BLYP gives Ag2SSe4Sr2Zr (Cm) (remark: doubtful: it includes the strain energy of another functional's geometry) a formation enthalpy of -1.36 eV/atom.
r2SCAN+rVV10 predicts that TiWSe4 (P2/m) has a mean Ti-site bond distance (CN = 6) of 2.541 Å.
PBEsol gives CsCl-type SbY an electronic DOS in a window of about ±0.2 eV centered on the Fermi energy of 0.917 states/eV per atom.
r2SCAN gives Zr4BN3 (Pm-3m) (at 4 GPa) a lattice constant a of 4.630 Å, a volumetric mass density of 6.987 g cm⁻³, a mean NN distance of 2.315 Å, a minimum first-shell distance around N of 2.315 Å, a largest N–ligand distance in the first coordination shell of 2.315 Å and a relative change in volume ΔV/V_0 of -1.638 %.
r2SCAN predicts that CuNb4Rh (Cmmm) has an atomic volume of 16.5 Å³/atom.
PBEsol predicts that Pt3Si (C2/m) (+1.5% biaxial strain in the (001) plane, other dimensions held) has an electronic DOS in a window of about ±0.2 eV centered on the Fermi energy of 0.225 states/eV per atom, an energy difference ΔE with respect to the unstrained lattice of 10.46 meV/atom and an average in-plane stress (tensile positive) of 7.330 GPa.
r2SCAN+SOC gives Ca2F2Te (P-3m1) ((11-20) plane strained biaxially by -1%) an energy difference ΔE with respect to the unstrained lattice of 1.376 meV/atom and an average in-plane stress (tensile positive) of -1.067 GPa.
PBEsol+DMFT gives O9Pb3TaTi2 (P-3m1) (keeping the Ba3TaTi2O9 lattice) a maximum long-time d-shell magnetic moment in the paramagnetic phase of 0.223 μB, a largest unscreened (instantaneous) d-shell local moment of 1.246 μB and a m*/m_band of 1.366.
Measurements on unstrained NbPt3 (P21/m) find a volume of 15.35 Å³/atom (diffraction). r2SCAN gives NbPt3 (I4/mmm) ((001) plane strained biaxially by +2.4%) an atomic volume of 16.0 Å³/atom.
r2SCAN gives LaNaO6Ti2 (P4/mmm) a volumetric mass density of 5.018 g cm⁻³, a mean NN distance of 2.084 Å, a lattice constant a of 3.867 Å, a lattice parameter c of 7.827 Å and a mean Ti-site bond distance (CN = 6) of 1.948 Å.
PBEsol predicts that Hf2N3W2 (Imm2) ((010) plane strained biaxially by -2%) has an electronic DOS in a window of about ±0.2 eV centered on the Fermi energy of 0.445 states/eV per atom, an energy difference ΔE with respect to the unstrained lattice of 23.14 meV/atom and an average in-plane stress (tensile positive) of -16.47 GPa.
PET-OMat-S (machine-learned potential) predicts that Cl5Hf2O (I4/mmm) ((001) plane strained biaxially by +2%, remaining dimensions unchanged) has an energy difference ΔE with respect to the unstrained lattice of 9.422 meV/atom and an average in-plane stress (tensile positive) of 2.541 GPa.